CuAu-ordered Ga₂AsSb
functional: DFT (PBEsol)
D_calc: 5.458 g cm⁻³
nearest-neighbor distance averaged over all atoms: 2.523 angstrom
lattice parameter along the a axis: 4.167 angstrom
c: 5.889 angstrom
mean bond length between the Ga site and its 4 nearest neighbours: 2.553 angstrom

InN in P6̄m2, No. 187
functional: GFN1-xTB (tight binding)
volume: 15.2 Å3/atom
expt.: InN (P63mc): volume 15.39 Å³/atom (diffraction)

In3GaTe4 in I422, +2.25% biaxial strain in the (001) plane
functional: vdW-DF
volume: 37.9 Å3/atom

Ga5AlAs5Sb in P3m1
functional: DFT (PBEsol)
ΔEf: -0.27 eV per atom

CuBS₂ in I4̄2d, No. 122, biaxially strained by +1% in the (001) plane
functional: MACE-MPA-0 (machine-learned potential)
energy difference ΔE with respect to the unstrained lattice: 1.204 meV/atom
average in-plane stress (tensile positive): 1.347 GPa

AlYIn₂N₄ in I4̄2m, No. 121
functional: DFT (PBE)
volume: 14.9 Å3/atom

MnFe2Si in R-3m
functional: DFT (PBE)
remark: doubtful
volume: 10.9 Å3/atom
expt.: MnFe2Si (Fm-3m): volume 10.92 Å³/atom (diffraction)

GaInO₃ in R3̄, No. 148
functional: DFT (PBE)
mh* (harmonic average over directions): 1.772 mₑ

simple cubic Se, at a pressure of 4 GPa
functional: DFT (PBE)
remark: doubtful: it includes the strain energy of another functional's geometry
enthalpy relative to the P3221 phase: 77.75 meV/atom

monoclinic HfO2 in P21/c, at 7.5 GPa
functional: revPBE
remark: doubtful
mh* (harmonic average over directions): 1.492 mₑ

Pt₃YB in R3̄m, No. 166
functional: DFT (PBEsol)
volume: 15.7 Å3/atom

Sr in P6₃/mmc, No. 194
functional: DFT (PBEsol)
remark: without LO-TO splitting
maximum zone-center phonon frequency (no LO-TO splitting): 97 cm⁻¹

TiMnO₃-I, biaxially strained by -1.5% in the (0001) plane
functional: DFT (PBE)
calculated band gap Eg: 1.10 eV

AlGa₃As₄ in Pm, No. 6, biaxially strained by +1% in the (001) plane
functional: DFT (PBEsol)
volume: 23.4 Å3/atom

GeSi₂O₆ in C222, No. 21, +1% biaxial strain in (001), no Poisson relaxation
functional: rigid-ion Morse (force field)
energy difference ΔE with respect to the unstrained lattice: 2.460 meV/atom
average in-plane stress (tensile positive): 2.607 GPa

L12 Pt₃Ti in Pm3̄m, No. 221, biaxially strained by +1% in the (110) plane
functional: WC
remark: doubtful: the k-mesh, or the interpolation on it, may be too coarse
average DOS within approximately ±0.2 eV of the Fermi level: 0.365 states/eV per atom